Calculated properties

compound & symmetry & system & observed & theory & volume [Å³ per atom] \\
\hline
V6FeAu & Pm-3 & - & - & MACE-MPA-0 (machine-learned potential) & 13.4 \\
ZrP2S6 & Fdd2, #43 & - & - & PET-MAD-S 1.6 (machine-learned potential) & 28.0 \\
hexagonal La2O3 & P-3m1 & +2% uniaxial strain along [0001] & unstrained La2O3 (Ia-3): volume = 18.62 Å³/atom (diffraction) & PBE+D3(BJ) & 16.5 \\
HfTi3Si4 & Pm, #6 & - & - & GGA-PBE & 15.6 \\